Computed values

Compound, Space group, System, Theory, Calculated smallest valence-to-conduction band gap at the same k-point [eV], measured
orthorhombic HfP2S6, Fdd2, -, r2SCAN, 2.750, -
monoclinic SnSi5C6, Cm, -1.2% biaxial strain in the (001) plane, HSE06, 3.553, -
trigonal scandium indium nitride ScInN2, P3m1, +2.4% biaxial strain in the (0001) plane, HSE06, 2.266, -
monoclinic lithium scandium bismuth sulfide Li2ScBiS4, C2/m, -, GW (G0W0@PBE), 3.233, -
monoclinic GaAsP2Se6, P2_1, -, PBE0@PBE, 1.641, -
rhombohedral cadmium zinc tin oxide CdZnSn2O6, R3, -0.5% biaxial strain in the (0001) plane, PBE0@PBE, 3.750, -
hexagonal indium aluminum nitride InAlN2, P-6m2, -, r2SCAN, 1.774, "Al0.5In0.5N (alloy, wurtzite, P63mc): optical gap 2.56 eV (film, sputtered on sapphire, degenerate n-type 10^20-10^21 cm-3, Burstein-Moss shifted)"
cubic perovskite PbTiO3, -, -, HSE06, 2.760, -
triclinic Si2GeN4, P1, +1% uniaxial strain along [010], PBE, 3.759, -
Mg2AsCl, R3m, -, r2SCAN, 0.322, -
orthorhombic tungsten molybdenum selenide WMo3Se8, Pmm2, -1.5% biaxial strain in the (010) plane, LDA, 1.063, -
rhombohedral Ga2SeS, R3m, at 3 GPa, PBE+D3(BJ), 1.159, -
trigonal mercury zinc selenide HgZnSe2, P3m1, -, r2SCANh, 0.834, -
cubic ZnTe, -, -, MS2, 1.607, band gap 2.26 eV
inverse spinel MgGa2O4, Imma, +1.5% uniaxial strain along [001], PBEsol, 2.587, -
YAlO3, R-3c, -, RPBE, 5.170, -
BN, F-43m, -3% uniaxial strain along [111], GFN1-xTB (tight binding), 9.700, "BN (hexagonal (layered), P63/mmc): smallest direct gap 6.42 eV (film, 300 K, photocurrent excitation spectroscopy)"
rhombohedral cadmium zinc sulfide CdZnS2, R3m, -, LDA+U, 1.242, -
rhombohedral Zn2SnGeO6, R3, +1.5% biaxial strain in the (0001) plane, GLLB-SC, 3.709, -
HfTi2SiO8, C2/m, -, mBJ, 2.836, -
alpha-PbO2-type TiO2, -, +1.5% biaxial strain in the (100) plane, PBE, 2.504, "unstrained TiO2 (anatase, I41/amd): smallest direct gap 3.98 eV (experiment quoted from earlier work)"
orthorhombic tantalum vanadium oxide TaVO5, Pnma, -2.4% biaxial strain in the (001) plane, r2SCAN, 2.521, -
monoclinic indium aluminum oxide InAlO3, Cc, -1.5% uniaxial strain along [010], revPBE, 2.437, -
tetragonal gallium aluminum nitride Ga2AlN3, I-4m2, -, PBE, 2.265, "Ga2AlN3 (alloy, P63mc): band gap 4.09 eV (film, photoluminescence peak)"
tetragonal Ca6CN2Te, P4/mmm, -, PW91, 0.327, -
hexagonal rubidium sodium selenide Rb5NaSe3, P-62m, -, HSE06@PBE, 1.881, -
orthorhombic Ga2AlSbAs2, Imm2, -, PBEsol, 0.389, -
monoclinic In2GeSiO7, Cm, -2% biaxial strain in the (010) plane, PW91, 2.647, -
monoclinic SnHfSiO6, P2, at 1.5 GPa, HSE06@PBE, 5.308, -
tetragonal zirconium hafnium oxide Zr3HfO8, P-4m2, -, HSE06@PBE, 6.199, -
monoclinic gallium aluminum arsenide Ga5AlAs6, Cm, +1% biaxial strain in the (001) plane, HSE06@PBE, 1.174, -
orthorhombic hafnium titanium oxide Hf2TiO6, Immm, -, PBE0, 4.032, -